Simulation summary

r²SCAN run on ScTaO4 (I-4m2) finished: lattice parameter a = 3.933 angstrom, c lattice constant = 10.28 angstrom, density = 6.057 g cm⁻³, ⟨d_NN⟩ = 1.994 angstrom, minimum nearest-neighbour distance = 1.974 angstrom
MACE-MPA-0 (machine-learned potential) run on TiZr2N3 (#164) finished: formation energy per atom = -1.7 eV per atom
GGA-PBEsol run on NbAl12 (Im-3), Ga substituting for Al, 1 in 24 finished: lattice parameter a = 7.616 angstrom, average nearest-neighbor distance at the 11-coordinate dopant site = 2.855 angstrom, per-atom volume change ΔV/V_0 = -0.063 %
PBE0@PBE run on Ta2O5 (C2/m), N substituting for O (site 1 of 3), 5% N (remark: doubtful) finished: calculated largest eigenvalue gap in the neighborhood of the Fermi level = 2.598 eV; vs observed: undoped Ta2O5 (Amm2): band gap 4.0 eV (powder, diffuse reflectance)